DFT results

When a N-on-O substitution (site 1 of 2) in tetragonal Rb3TaO8 (#121) (on 1 of 16 sublattice sites) is calculated with revTPSS (remark: doubtful), the calculated largest E_g near the Fermi energy is 1.797 eV.

When thortveitite-type In2Ge2O7 (C2/m) is calculated with PBE, the mean atomic volume is 14 Å^3/atom. In the lab, it shows a volume of 12.73 Å³/atom (300 K, diffraction).